DFT results

Within PBE, the (0001) face of SrIn3 in P63/mmc (10.0 Å film) (remark: doubtful) is found to have an electronic density of states near the Fermi level (within about 0.2 eV) of 0.535 states/eV per atom.

Within PBE, a neutral Hf vacancy (site 2 of 2) in Hf3ZrO8 in P-42m (24-atom cell) is found to have a calculated maximum bandgap in the neighbourhood of the Fermi energy of 2.707 eV and a calculated energy gap between occupied and unoccupied states of 0.501 eV.

Within PBE, the (110) face of WGeSi in I4mm (9.2 Å film) is found to have a mean NN distance of 2.561 angstrom, a slab thickness between the outermost nuclei of 7.385 angstrom and a smallest interatomic separation of 2.509 angstrom.

Within PBEsol, AlGaLi2O4 in C2/m is found to have a smallest interatomic separation of 1.929 angstrom.

Within r2SCAN, a neutral Si vacancy (next to 3 Nb, 5 Si and 2 W) in NbWSi4 in Cmmm (36-atom cell) is found to have an average outward displacement of the defect's nearest neighbors of 0.019 angstrom and a maximum displacement of a host atom from its unrelaxed position of 0.082 angstrom.

Within PBEsol, NbMo2CN2 in P-6m2 is found to have an electronic density of states near the Fermi level (within about 0.4 eV) of 0.270 states/eV per atom.

In the lab, GeSe (orthorhombic (GeS-type, Pnma)) shows an ionisation energy of 5.47 eV (photoemission). Within HSE06@PBE, the (11-20) surface of rhombohedral GeSe in R3m (11.7 Å film) is found to have a valence band maximum below the vacuum level of 5.06 eV.

Within rev-vdW-DF2, a 2D form of TiHf3S8 in P2/m (1 layer) is found to have an energy of cleavage of 0.33 J/m².

Within PBEsol, Ni4Co in C2/m is found to have an electronic density of states near the Fermi level (within about 0.2 eV) of 1.298 states/eV per atom, a spin polarization ratio near the Fermi energy of -75.54 % and a highest spin moment of any atom of 1.693 Bohr magnetons.

Within PBE+D3(BJ), SbI3F8 in P-1 (remark: doubtful) is found to have an average electron effective mass of 1.98 m_e.

The (001) face of rock salt NiH (9.3 Å film) was studied in PBE (remark: doubtful), where its electronic density of states near the Fermi level (within about 0.2 eV) equals 0.543 states/eV per atom.

Ba3GeO5 in I4/mcm was studied in SevenNet-l3i5 (machine-learned potential), where its cell volume per atom equals 18.1 Å³/atom.